Calculated properties

## CuAuSb₂, (10-10)-oriented film, ca. 11 Å thick, outermost antimony exchanged for indium
PBEsol results
theoretical bandgap energy: 0.00 eV

## Al₃Cu₄ [R-3m]
LDA results
electronic density of states near the Fermi level (within about 0.4 eV): 0.317 states/eV per atom

## rhombohedral Bi2Se3 [R-3m], sheet, 2 layers
PBE+D3(BJ) results
harmonic average of the effective mass of holes over crystal directions: 0.423 m_e

## GeBiSbTe₄, two-dimensional (2D) nanosheet
PBEsol results
cell parameter a: 4.218 Å
thickness d from the bottommost to the topmost atom: 11.01 Å

## ordered Sb₂Se₀.₅Te₂.₅ [C2/m], two-dimensional (2D) nanosheet, number of layers: 2
rev-vdW-DF2 results
mean distance to the closest neighbouring atom: 3.021 Å
thickness d from the bottommost to the topmost atom: 17.55 Å
average interlayer spacing: 10.13 Å

## rock-salt SnP [Fm-3m]
PBE results
electronic density of states near the Fermi level (within about 0.4 eV): 0.323 states/eV per atom

## α-quartz silicon(IV) oxide(0001) surface [P3₂21], film thickness 7.3 Å
LDA results
theoretical smallest direct gap: 3.883 eV
lab value: bulk SiO2 (P42/mnm): optical gap 8.75 eV (single crystal, 290 K, optical absorption threshold)

## SiSeS [Pban], Br substituting for Se, 1 in 16
r2SCAN+D3(BJ) results
remark: doubtful
theoretical max. energy gap near E_F: 1.269 eV

## GeSi7 [P3m1], neutral Xe interstitial, 32-atom cell
LDA results
theoretical energy gap between occupied and unoccupied states: 0.000 eV

## ordered In₀.₅Al₀.₅N [I-42d], Ge on the In site, ε_biaxial = +1.2%, strain plane (001) in the ordered-cell basis, doping level 1/8
PBEsol results
cell parameter a: 4.756 Å
c lattice constant: 9.001 Å
mean dopant-site bond length (CN = 4): 1.963 Å
relative change in volume per atom: -0.698 %

## SnPb₂Se₃ [P-3m1]
PBEsol results
cell parameter a: 4.273 Å
c lattice constant: 10.49 Å
density: 7.706 g/cm³
mean distance to the closest neighbouring atom: 3.012 Å
shortest interatomic contact: 2.982 Å

## LaB5C [P4mm], P substituting for C, 1 in 4
SevenNet-l3i5 (machine-learned potential) results
substitutional energy: -0.11 eV

## SnGeSi₂O₈ [Imm2]
SevenNet-0 (machine-learned potential) results
volume per atom: 9.6 Å³/atom

## Ti₅Se₄ [I4/m], neutral C in an interstitial position, supercell of 27 atoms
PBEsol results
electronic density of states near the Fermi level (within about 0.4 eV): 0.679 states/eV per atom

## NiPtCo(010) surface [Imm2], film thickness 9.1 Å
vdW-DF-cx results
net spin moment: 0.98 μ_B/atom

## Ga₃Na₂ [I4/mmm]
LDA results
density: 3.881 g/cm³
mean distance to the closest neighbouring atom: 2.690 Å
cell parameter a: 5.848 Å
c lattice constant: 12.77 Å
mean shortest distance from Na to any other atom: 3.036 Å